First-principles data

| Crystal | Space group | System | experiment | Method | Remark | Result |
|---|---|---|---|---|---|---|
| ordered Ba0.25Sr0.75AuSn | C2/m | - | - | vdW-DF2 | - | density of states N(E) averaged over approximately EF ± 0.4 eV 0.707 states/eV per atom |
| Sn2InPd3 | P6/mmm | ordered P6/mmm structure with 30% unlike-atom pairs | - | BLYP | - | density of states N(E) averaged over approximately EF ± 0.4 eV 0.461 states/eV per atom |
| MgFe2O3 | Immm | on the lattice of MgCu2O3 | - | N12 | - | density of states N(E) averaged over approximately EF ± 0.4 eV 0.580 states/eV per atom; spin polarisation near the Fermi level -71.77 %; largest atomic spin magnetic moment 3.480 μB |
| NbInH5 | Imma | - | - | vdW-DF-cx | - | density of states N(E) averaged over approximately EF ± 0.4 eV 0.326 states/eV per atom |
| Ba3Sc2O7 | I4/mmm | - | - | r²SCAN | doubtful: the average over energy may be far from the value at the Fermi level itself, and can even change the other way | density of states N(E) averaged over approximately EF ± 0.4 eV 0.954 states/eV per atom |
| WNiSe4 | P2/c | - | - | HSE | - | density of states N(E) averaged over approximately EF ± 0.4 eV 0.464 states/eV per atom |
| Li4Y3Ge4 | Immm | - | - | r²SCAN | - | density of states N(E) averaged over approximately EF ± 0.4 eV 0.224 states/eV per atom |
| Al2Cd5 | C2/c | - | - | SCAN | doubtful | density of states N(E) averaged over approximately EF ± 0.4 eV 0.341 states/eV per atom |
| Al2TiBa3O9 | P-3m1 | same cell size and shape as Sr3TiAl2O9 | - | optB88-vdW | - | density of states N(E) averaged over approximately EF ± 0.4 eV 0.680 states/eV per atom |
| Ni9Fe2Cr | P4/mmm | - | - | MGGAC | - | density of states N(E) averaged over approximately EF ± 0.4 eV 0.703 states/eV per atom; spin polarisation near the Fermi level -9.08 %; largest atomic spin magnetic moment 3.219 μB |
| Ga2Al4Au3La3 | Cm | applied [001]–[010] shear of +3.6% | - | r²SCAN | - | density of states N(E) averaged over approximately EF ± 0.4 eV 0.478 states/eV per atom; elastic strain energy 2.243 meV per atom; tangential stress 0.932 GPa |
| Ba3SrNi2As2O12 | P-4m2 | - | - | r2SCAN+rVV10 | doubtful: a missing or small moment may come from starting with too little spin, or none | density of states N(E) averaged over approximately EF ± 0.4 eV 0.333 states/eV per atom |
| Ni4NbHf2Ge4 | Immm | - | - | r²SCAN | - | density of states N(E) averaged over approximately EF ± 0.4 eV 0.473 states/eV per atom |
| Ag3TeSe4 | C2/m | - | - | mBEEF | - | density of states N(E) averaged over approximately EF ± 0.4 eV 0.430 states/eV per atom |
| MoNbS4 | Pmma | - | - | rVV10 | - | density of states N(E) averaged over approximately EF ± 0.4 eV 0.559 states/eV per atom; polycrystalline shear modulus in the Voigt-Reuss-Hill approximation 27.77 GPa; polycrystalline Young's modulus (Hill) 71.06 GPa; ω_max(Γ) of the simulation cell 399.4 cm^-1; energy difference ΔE with respect to the Pmmn ordered configuration 0.924 meV per atom; isotropic Poisson ratio (VRH) 0.279 |
| Ga3Np | P4/mmm | uniaxially strained by +0.75% along [110] | unstrained Ga3Np (Pm-3m): ordered moment 1.56 μB (polycrystal, for Np, 237Np Mössbauer hyperfine field) | HSEsol | not the ground state | density of states N(E) averaged over approximately EF ± 0.4 eV 0.340 states/eV per atom; largest atomic spin magnetic moment 3.509 μB |
| Ca4Au2Se | P21/m | - | - | GGA-PBEsol | - | density of states N(E) averaged over approximately EF ± 0.4 eV 0.562 states/eV per atom |
| Rh2USi2 | I4/mmm | - | ordered moment 1.96 μB (for U, at 4.2 K, by neutron diffraction, on a polycrystal) | GGA-PBEsol | - | density of states N(E) averaged over approximately EF ± 0.4 eV 1.465 states/eV per atom; largest atomic spin magnetic moment 1.597 μB |
| AgAuIn4 | Amm2 | - | - | r2SCAN+SOC | - | density of states N(E) averaged over approximately EF ± 0.4 eV 0.331 states/eV per atom |
| Bi2Ti3Sb | Cmcm | same cell size and shape as Hf3Bi2Sb | - | HSE12s | - | density of states N(E) averaged over approximately EF ± 0.4 eV 0.606 states/eV per atom |
| AgNiCoSb4 | C2/m | ε_biax = -0.5% in the (010) plane | - | GGA-PBEsol | - | density of states N(E) averaged over approximately EF ± 0.4 eV 0.531 states/eV per atom; elastic strain energy 0.290 meV per atom; average in-plane stress (σxx + σyy)/2 (tensile > 0) -0.505 GPa |
| PdAgCuO4 | Imma | - | - | BLYP | - | density of states N(E) averaged over approximately EF ± 0.4 eV 0.485 states/eV per atom |
| Mo14NbTi | Cmmm | uniaxially strained by -1.5% along [001] | - | GGA-PBEsol | - | density of states N(E) averaged over approximately EF ± 0.4 eV 0.583 states/eV per atom; uniaxial stress (tension positive) -4.454 GPa |
| Ti10ON | P-1 | uniaxially strained by +1% along [001] | - | r²SCAN | - | density of states N(E) averaged over approximately EF ± 0.4 eV 0.777 states/eV per atom; elastic strain energy 0.974 meV per atom; uniaxial stress (tension positive) 1.937 GPa |
| In3NAs2 | P3m1 | at 2 GPa | - | HSE | - | density of states N(E) averaged over approximately EF ± 0.4 eV 0.071 states/eV per atom |
| Sn3ZrS5Te3 | P3m1 | at 1.5 gigapascals | - | rev-vdW-DF2 | - | density of states N(E) averaged over approximately EF ± 0.4 eV 0.331 states/eV per atom |
| RuIr3Rh4Mn4Si4 | P-43m | - | - | GGA-PBEsol | - | density of states N(E) averaged over approximately EF ± 0.4 eV 0.504 states/eV per atom; spin polarisation near the Fermi level 2.96 %; largest atomic spin magnetic moment 3.573 μB |
| FeAu2GeSe4 | Pmn2_1 | - | - | r²SCAN | not the ground state | density of states N(E) averaged over approximately EF ± 0.4 eV 0.282 states/eV per atom; spin polarisation near the Fermi level -27.99 %; largest atomic spin magnetic moment 3.163 μB |
| PbAlFe14 | Cmmm | - | - | r²SCAN | - | density of states N(E) averaged over approximately EF ± 0.4 eV 0.623 states/eV per atom; spin polarisation near the Fermi level -49.06 %; polycrystalline shear modulus in the Voigt-Reuss-Hill approximation 50.19 GPa; polycrystalline Young's modulus (Hill) 135.3 GPa; largest atomic spin magnetic moment 2.928 μB; isotropic Poisson ratio (VRH) 0.348 |
| Rh8IrRuV2 | C2/m | applied [100]–[010] shear of +2.4% | - | GGA-PBEsol | - | density of states N(E) averaged over approximately EF ± 0.4 eV 0.925 states/eV per atom; elastic strain energy 5.462 meV per atom; tangential stress 5.492 GPa |
| MnNi2In3 | P4/mmm | at 1.5 GPa | - | r²SCAN | - | density of states N(E) averaged over approximately EF ± 0.4 eV 0.473 states/eV per atom; largest atomic spin magnetic moment 3.766 μB |
| PbSnZn2As2Sb2 | P1 | - | - | vdW-DF3-opt2 | - | density of states N(E) averaged over approximately EF ± 0.4 eV 0.190 states/eV per atom |